According to PBEsol+SOC, ZnPd2In (Fm-3m, #225) has a density of electronic states g(E) within roughly 0.2 eV on either side of the Fermi level of 0.369 states/eV per atom and a mean Fermi speed of 9.708 10⁵ m/s.
According to r²SCAN+SOC, KNiF2Cl2 (P4/mmm) (on the lattice of KTiF2Cl2) has a density of electronic states g(E) within roughly 0.2 eV on either side of the Fermi level of 0.238 states/eV per atom.
At the PBEsol level, Mg3BiI3 (Pm, #6) shows an average distance from the Mg site to its 4 nearest neighbors of 2.826 angstrom.
According to r2SCAN, KLiCdO2 (C2/m, #12) has an effective mass of electrons of 0.40 mₑ.
At the MACE-MPA-0 (machine-learned potential) level, WRu2Ag (Ama2, #40) shows a volume per atom of 15.0 Å^3/atom.
According to PET-OMat-S (machine-learned potential), Nb4TiCN4 (P-6m2) has a second-order elastic constant C44 of 157.7 GPa, a ν (Hill average) of 0.236, a polycrystalline longitudinal sound velocity of 8.505 km s⁻¹, a polycrystalline transverse sound velocity of 4.997 km s⁻¹ and a Debye temperature from elastic constants of 741.3 K. When Nb4TiCN4 (alloy, Fm-3m) is measured, the Poisson's ratio is 0.24 (sound velocity).
At the PBEsol level, HfAg5 (P-62m, #189) shows a second-order elastic constant C33 of 208.6 GPa, a second-order elastic constant C44 of 28.95 GPa, an unscreened plasma energy averaged over polarisation directions of 4.797 eV, a free-carrier plasma energy in the ab plane of 4.764 eV, a free-carrier plasma energy in the c direction of 4.861 eV and an orientation-averaged ρλ product of 11.31 10⁻¹⁶ Ω m².
At the LDA level, SnGeSi4 (Imm2) shows a volume per atom of 22.2 Å^3/atom.
At the HSE06 level, Ni3ZnAl2 (P4/mmm) shows an E_f of -0.57 eV per atom.
According to r2SCAN, NaYO2 (sodium yttrium oxide) (P6_3/mmc, #194) has a frequency of the lowest Γ-point optical mode (negative values denote imaginary frequencies) of 37.13 cm^-1, an orientationally averaged electronic relative permittivity εr,∞ of 3.333, a long-wavelength index of refraction (isotropic average) of 1.826 and a birefringence Δn (ne − no) of -0.208.
At the PET-OMat-S (machine-learned potential) level, LaBi4AgS8 (R3m, #160) shows a frequency of the lowest Γ-point optical mode (negative values denote imaginary frequencies) of 33.96 cm^-1.
According to PBEsol, anatase HfO2 (I41/amd) (-1% uniaxial strain along [001]) has a frequency of the lowest Γ-point optical mode (negative values denote imaginary frequencies) of 116.9 cm^-1, a lattice thermal conductivity (κxx + κyy + κzz)/3 at 300 K of 17.74 W/(m K), a lattice thermal conductivity perpendicular to the c axis at 300 K of 21.96 W/(m K), a lattice thermal conductivity in the c direction at 300 K of 9.291 W/(m K) and an isotropic average of the lattice thermal conductivity tensor at 300 K in the absence of isotopic disorder of 17.81 W/(m K). In experiments on unstrained HfO2 (monoclinic, P21/c), the thermal conductivity is 1.67 W/(m K) (311 K). In experiments on unstrained HfO2 (phase not stated), the thermal conductivity is 1.67 W/(m K) (311 K) and the thermal conductivity is 1.73 W/(m K) (ceramic).
According to SevenNet-l3i5 (machine-learned potential), FeIn2 (Fmmm, #69) (remark: not the ground state) has a bulk modulus B of 67 GPa.
According to PBEsol, ZrTi5C6 (P4/mmm, #123) has an E_f of -0.88 eV per atom.
According to HSE06, ZrTiGe (I4/mmm) (remark: without LO-TO splitting) has a highest phonon wavenumber at q = 0 (without LO–TO splitting) of 325 cm^-1.
According to r2SCAN, Y3ZrO (Pm-3m, #221) has an E_f of -1.18 eV per atom.
At the LDA level, Ni9InSb2 (P-3m1, #164) (remark: doubtful: it includes the strain energy of another functional's geometry) shows an E_mix (ref. Ni3In and Ni3Sb, both Pm-3m) of -38.28 meV atom⁻¹.
According to r2SCAN, Nb4Ir (I4/m) has a density of electronic states g(E) within roughly 0.2 eV on either side of the Fermi level of 0.595 states/eV per atom.
At the PBEsol level, Ba3Sr3P3I2Cl (Cm, #8) (remark: doubtful) shows an orientationally averaged effective hole mass (harmonic average) of 2.213 mₑ.
According to PBEsol, Cu2SiS3 (Cmc21) (-3% biaxial strain in the (001) plane, other dimensions held) has an E(ε) − E(0) of 22.32 meV atom⁻¹ and an average in-plane stress (tensile positive) of -7.427 GPa.
At the PBEsol level, BeMg3Te4 (P-43m, #215) shows an orientationally averaged electronic relative permittivity εr,∞ of 6.149, a long-wavelength index of refraction (isotropic average) of 2.480 and a birefringence Δn (ne − no) of 0.000.
According to r²SCAN+D4, Na4AuIBrCl (P2/m, #10) has a volume per atom of 26.7 Å^3/atom.
At the OFR2 level, W3Fe (Fm-3m, #225) (remark: not the ground state) shows an E_f of 0.17 eV per atom.
At the r2SCAN level, Cd2Zn3Se5 (R3m, #160) shows a frequency of the lowest Γ-point optical mode (negative values denote imaginary frequencies) of 26.37 cm^-1.